Computed values

formula, space group, case, theory, remark, result, measured
hexagonal InTe, P6_3/mmc, lattice fixed to that of InSe, MACE-MPA-0+D3(BJ) (machine-learned potential), without LO-TO splitting, highest Γ-point phonon frequency 235 cm-1, -
monoclinic NbWTi2O8, Cm, -0.5% isotropic strain within the (001) plane, r2SCAN, -, electronic density of states near the Fermi level (within about 0.4 eV) 0.145 states/eV per atom; E_strained − E_unstrained 0.960 meV per atom; average in-plane stress (tensile positive) -2.290 GPa, -
NbW3S8, -, nanosheet, RPBE, -, work function φ 5.61 eV, -
trigonal ScInN2, P-3m1, uniaxial strain ∥ [0001]: -2.4%, PBE, doubtful, static dielectric constant 44.7, -
tetragonal MnPtNi6, P4/mmm, -, r2SCAN, -, magnetic moment 1.07 μB/atom, -
hexagonal AgCl, P6_3mc, -, GFN1-xTB (tight binding), -, volume per atom 27.7 Å³/atom, AgCl (Fm-3m): volume 21.33 Å³/atom (diffraction)
Fe2InO4, R-3m, "+3% biaxial strain in the (0001) plane, other dimensions held", PET-OMat-S (machine-learned potential), -, E_strained − E_unstrained 22.68 meV per atom; average in-plane stress (tensile positive) 9.063 GPa, -
monoclinic InCu7O4, C2/m, -, r2SCAN, -, transverse sound velocity vt of the polycrystalline aggregate 1.124 km s⁻¹; Debye characteristic temperature from elastic data 157.8 K, -
2H-SnS2, P-3m1, +1.6% isotropic strain within the (0001) plane, LDA, -, average electron effective mass 0.36 m_e, -
Sb2SeTe2, -, sheet, HSE06, -, calculated electronic band gap 0.94 eV, -
NaCl-type ZnS, -, -, PET-OMAD-S (machine-learned potential), -, formation energy -0.56 eV atom⁻¹, "ZnS (sphalerite, F-43m): formation enthalpy -202.9 kJ/mol (298 K)"
orthorhombic GaAl2Sb3, Imm2, -, PBEsol, -, bulk modulus B0 53 GPa, -
tetragonal ZrSi4C5, I-4, -, PET-MAD-S 1.6 (machine-learned potential), -, formation energy -0.20 eV atom⁻¹, -
Mg4AsCl5, P-62m, -, SevenNet-l3i5 (machine-learned potential), -, elastic constant C44 17.30 GPa; Poisson's ratio (Hill) 0.352; polycrystalline longitudinal elastic wave velocity vl 4.861 km s⁻¹; transverse sound velocity vt of the polycrystalline aggregate 2.324 km s⁻¹; Debye characteristic temperature from elastic data 263.9 K, -
cubic CsPbF3, -, -, HSE06@PBE, -, calculated smallest valence-to-conduction band gap at the same k-point 3.654 eV, -
tetragonal Ge3SSe2, I4/mmm, -, PET-OMat-S (machine-learned potential), -, volume per atom 21.9 Å³/atom, -
tetragonal ZrNi, P4/nmm, 7.5 GPa, PBE, -, volume per atom 15.6 Å³/atom, ZrNi (Cmcm) at ambient pressure: volume 16.65 Å³/atom (diffraction)
trigonal YSc2N3, P-3m1, -, PBE, -, bulk modulus B0 181 GPa, -
tetragonal RhCuAl2, P4/mmm, "(001) plane strained biaxially by +2%, remaining dimensions unchanged", PET-OMAD-S (machine-learned potential), without LO-TO splitting, highest Γ-point phonon frequency 341 cm-1, -
tetragonal Hf2ZrSnS8, I-42m, -, PBE, -, formation energy -1.10 eV atom⁻¹, -
orthorhombic CdMnO2, Pmmm, -, PBE, -, volume per atom 12.5 Å³/atom, -
orthorhombic FeSbAs, Pmn2_1, -, PBE, -, a 3.046 Å; b-axis lattice constant 5.561 Å; c 6.266 Å; ρ 7.899 g/cc; average nearest-neighbor distance 2.437 Å; smallest first-neighbour distance of iron 2.381 Å, -
alpha-AgF2, -, -, rVV10, -, volume per atom 14.2 Å³/atom, volume 13.59 Å³/atom (diffraction)
trigonal BaSnCO, P3m1, 4 GPa, rSCAN, -, volume per atom 19.6 Å³/atom, -
trigonal Ti3W3Al2C4, P-3m1, -, LAK, doubtful: it includes the strain energy of another functional's geometry, formation energy -0.49 eV atom⁻¹, -
Pb2MgSe2Te, P-3m1, +0.8% uniaxial strain along [0001], PET-MAD-S 1.6 (machine-learned potential), -, E_strained − E_unstrained 0.311 meV per atom; uniaxial stress (tension positive) 0.449 GPa, -
monoclinic Sn2Ge3Si3, Cm, uniaxial strain ∥ [100]: +2%, PBEsol, -, a 13.77 Å; b-axis lattice constant 4.089 Å; c 7.087 Å; ρ 4.565 g/cc; average nearest-neighbor distance 2.456 Å; smallest first-neighbour distance of germanium 2.418 Å, -
WAl, P-6m2, -, PBE, -, volume per atom 15.7 Å³/atom, -
cubic TiO2, Fm-3m, -, PBE, -, ρ 4.699 g/cc; average nearest-neighbor distance 2.093 Å; a 4.833 Å; shortest Ti nearest-neighbor distance 2.093 Å, TiO2 (tetragonal): density 4.27 g/cm³
hexagonal Nb3Ti2Si3, P6_3/mcm, lattice fixed to that of Zr3Ti2Si3, PBEsol, -, calculated electronic band gap 0.00 eV, -
cubic RuSi2, Fm-3m, lattice fixed to that of CoSi2, PBE, -, lowest Γ-point phonon frequency excluding acoustic modes (imaginary reported as negative) 375.3 cm-1, -
tetragonal FeCu2PtNi4, P4mm, -, PBE, -, formation energy -0.04 eV atom⁻¹, -